HISS gives CrPt4Ni3 [I4/mmm] (-3.6% uniaxial strain along [001], other dimensions held) a net magnetization of 0.96 Bohr magnetons per atom.
DFT (LDA) predicts that VPt2S2Se4 [P-3m1, No. 164] (alternating spin-up and spin-down (0001) planes) has a net magnetization of 0.00 Bohr magnetons per atom.
mBEEF gives MnC18N5H16O4 [P-1, No. 2] (+4.5% [001] uniaxial strain) a net magnetization of 0.09 Bohr magnetons per atom.
optB88-vdW predicts that MnFePd2Ni4 [P4/mmm, No. 123] has a net magnetization of 1.20 Bohr magnetons per atom.
PBE+U gives Gd4NiIn6Ga6 [Im-3m, No. 229] a net magnetization of 0.00 Bohr magnetons per atom.
HISS gives Co3In2B2 [Cmmm] a net magnetization of 0.63 Bohr magnetons per atom.
DFT (LDA) gives ReHfSe4 [Cmmm, No. 65] a net magnetization of 0.09 Bohr magnetons per atom.
MS-B86bl gives Ba4Fe [Pm-3m, No. 221] a net magnetization of 0.42 Bohr magnetons per atom.
PBEsol+SOC predicts that Fe2AlB2 MAB phase (++− spin pattern) has a net magnetization of 0.21 Bohr magnetons per atom. Measurements on Fe2AlB2 (Cmmm) find a net moment of 0.48 μB/atom (at 2 K, by magnetometry, on a single crystal).
rev-vdW-DF2 predicts that vanadium ditelluride [P6_3mc, No. 186] ((0001) biaxial strain, ε = +1.5%) (remark: doubtful) has a net magnetization of 0.29 Bohr magnetons per atom.
HSEsol predicts that CoPtCu5 [R3m] (+2.4% biaxial strain in the (0001) plane) has a net magnetization of 0.31 Bohr magnetons per atom.
hybrid DFT (HSE06) gives Ni2Cu3 [Immm] a net magnetization of 0.34 Bohr magnetons per atom.
DFT (r2SCAN) gives Pd3NiAu2 [P4/mmm, No. 123] (FM) a net magnetization of 0.25 Bohr magnetons per atom.
HSE06+D3(BJ) predicts that FeNiSe [P-3m1, No. 164] has a net magnetization of 1.33 Bohr magnetons per atom.
hybrid DFT (HSE06) gives PuO [R-3m, No. 166] (+2.4% [1-100] uniaxial strain) (remark: doubtful: the cells may be in different spin or electronic states, so their differences needn't come from the stated change) a net magnetization of 0.01 Bohr magnetons per atom.
DFT (r2SCAN) predicts that CaCoF5 [Immm, No. 71] has a net magnetization of 0.00 Bohr magnetons per atom.
hybrid DFT (HSE06) predicts that Ga2CrTeO8 [Cmmm, No. 65] (+2.4% biaxial strain in (001), no Poisson relaxation) has a net magnetization of 0.17 Bohr magnetons per atom.
rVV10 gives W2VSe4Te2 [P3m1] (-1% biaxial strain in the (0001) plane) a net magnetization of 0.11 Bohr magnetons per atom.
DFT (PBEsol) predicts that NpGe3 [P4/mmm] has a net magnetization of 0.00 Bohr magnetons per atom.
GAM gives Mn3Sn2S2 [R-3m, No. 166] a net magnetization of 0.98 Bohr magnetons per atom.
WC gives Mn3Cu3Se8 [R-3m] (spins up-up-down) a net magnetization of 0.20 Bohr magnetons per atom.
hybrid DFT (HSE06) gives Ni9ZnSn2 [P4/mmm, No. 123] a net magnetization of 0.40 Bohr magnetons per atom.
hybrid DFT (HSE06) predicts that Co2Au10InSn3 [Cm, No. 8] (alternating spin-up and spin-down (110) planes) has a net magnetization of 0.00 Bohr magnetons per atom.
optB88-vdW gives Sr2SnRuO6 [C2/m] a net magnetization of 0.20 Bohr magnetons per atom.
DFT (r2SCAN) predicts that BiCr7O12 [C2/m] has a net magnetization of 1.05 Bohr magnetons per atom.
DFT (r2SCAN) predicts that SrNi2F8 [I422, No. 97] has a net magnetization of 0.18 Bohr magnetons per atom.
DFT (PBEsol) predicts that K2BiRuO6 [Fm-3m, No. 225] has a net magnetization of 0.10 Bohr magnetons per atom.
hybrid DFT (HSE06) gives Pb2RuTaO6 [P4/mmm, No. 123] (pressurized to 5 GPa) a net magnetization of 0.10 Bohr magnetons per atom.
AM05 predicts that Co2Ir3Al4 [Pmmm, No. 47] (spiral order, spins rotating in 120° steps) has a net magnetization of 0.00 Bohr magnetons per atom.
DFT (r2SCAN) gives BaMn2Ge2 [I4/mmm] (+2% biaxial strain in the (001) plane, other dimensions held) a net magnetization of 1.26 Bohr magnetons per atom.
WC predicts that CoAg6Al [P4/mmm, No. 123] has a net magnetization of 0.00 Bohr magnetons per atom.
DFT (PBEsol) gives MoMn2Al5 [I4/mmm, No. 139] (-4.5% [100] uniaxial strain) a net magnetization of 0.51 Bohr magnetons per atom.